Simulation summary

- ZrPd5Ag2 (space group I4/mmm): MACE-MPA-0 (machine-learned potential) volume 16.6 A^3/atom
- SrMoS3 (space group Pm-3m), at 6 GPa: BEEF-vdW volume 20.6 A^3/atom
- A15 V3Ir: DFT (r2SCAN) volume 13.5 A^3/atom; vs experiment: volume 13.70 Å³/atom (diffraction)
- MoWIr6Ge8 (space group R3), at p = 12 GPa: DFT (r2SCAN) volume 14.4 A^3/atom
- Ta2NbSbO10 (space group Cm): PET-OMat-S (machine-learned potential) volume 14.2 A^3/atom
- CeCoNiAs2 (space group P4/nmm), [110] axis strained uniaxially by -2.4%: DFT (r2SCAN) volume 15.8 A^3/atom
- Lu3PdNi2 (space group P4/mmm), -2% isotropic strain within the (100) plane: r²SCAN+rVV10 volume 17.7 A^3/atom
- HfTa2VC3 (space group R3m): PET-OMat-S (machine-learned potential) volume 12.2 A^3/atom
- Sn3CuNi2 (space group R-3c): SevenNet-l3i5 (machine-learned potential) volume 17.9 A^3/atom
- ScPd2Sb (space group Fm-3m): DFT (PBEsol) volume 17.3 A^3/atom
- Pd4In3 (space group I4/mmm): DFT (r2SCAN) volume 17.7 A^3/atom
- CaNi2AlAs (space group I-4m2): DFT (PBEsol) volume 16.1 A^3/atom
- C14H16Cl2N2O6 (space group P-1): HSE06+D3 (remark: doubtful: it relaxed to a cell whose proportions differ from the given one's by over 8%) volume 9.9 A^3/atom; vs experiment: volume 9.91 Å³/atom (180 K, diffraction)
- K3SF (space group Pm-3m): PET-OMat-S (machine-learned potential) volume 26.5 A^3/atom
- Ru4Rh2NiAl7 (space group C2/m), at p = 6 GPa: DFT (PBEsol) volume 12.6 A^3/atom
- CaAlF6 (space group Fm-3m): PET-MAD-S 1.6 (machine-learned potential) volume 16.5 A^3/atom
- TiCoNi2 (space group P4/mmm): mBEEF volume 11.3 A^3/atom
- Ni2Cu2Al3 (space group I4mm), -1.2% isotropic strain within the (001) plane: hybrid DFT (HSE06) volume 12.1 A^3/atom
- BaSr2CaS4 (space group Cmmm), -1% isotropic strain within the (001) plane: PBEsol+D3 volume 26.1 A^3/atom
- ScAu6Zn (space group Cm): DFT (PBEsol) volume 17.0 A^3/atom
- V5S8 (space group C2/m), +0.5% isotropic strain within the (100) plane: MACE-MPA-0 (machine-learned potential) volume 16.5 A^3/atom
- MgCN2 (space group R-3m): r²SCAN+rVV10 volume 10.7 A^3/atom
- TiTaCo4Pt2 (space group Pmm2): DFT (PBEsol) volume 12.7 A^3/atom
- Fe7Co5PtNi (space group P4mm), at p = 10 GPa: MACE-MPA-0 (machine-learned potential) volume 11.5 A^3/atom
- Mg2ZnCdO4 (space group P1), P1 order: DFT (PBEsol) volume 10.4 A^3/atom
- Pu2Pt2Pb (space group P4/mbm): hybrid DFT (HSE06) volume 23.6 A^3/atom
- Ta2MoS4Se2 (space group P3m1): BEEF-vdW volume 21.9 A^3/atom
- EuCoRh4P2 (space group Immm): PET-OMat-S (machine-learned potential) volume 15.2 A^3/atom
- Zr2InB (space group R-3m): MACE-MPA-0 (machine-learned potential) volume 19.5 A^3/atom
- SrCaNb2O6 (space group Pmn21): SevenNet-0 (machine-learned potential) volume 13.1 A^3/atom
- V5Se2 (space group I4/mmm): optPBE-vdW volume 16.1 A^3/atom
- AgNCO (space group Cm): r²SCAN+D3(BJ) volume 13.8 A^3/atom